CsCl-type CdLa (Pm-3m): calculated and measured properties

Lattice constant a: calculated: GGA-PBEsol 3.861 Å; r²SCAN 3.933 Å | measured: 3.9 Å (B2 (CsCl type)); 3.905 Å (bcc); 3.91 Å (CsCl type (B2))
Volume: calculated: r²SCAN 30.37 Å³/atom; HSE 30.78 Å³/atom; optB88-vdW 29.66 Å³/atom; PET-OMat-S (machine-learned potential) 30.52 Å³/atom; GGA-PBE 30.62 Å³/atom; r²SCAN+rVV10 29.93 Å³/atom; SevenNet-0 (machine-learned potential) 30.61 Å³/atom; WC 28.51 Å³/atom; r²SCAN+SOC 30.38 Å³/atom; vdW-DF 31.38 Å³/atom; SCAN 29.91 Å³/atom; LDA 27.73 Å³/atom; GGA-PBEsol 28.81 Å³/atom; rev-vdW-DF2 29.65 Å³/atom | measured: 29.66 Å³/atom (diffraction); 29.89 Å³/atom (diffraction)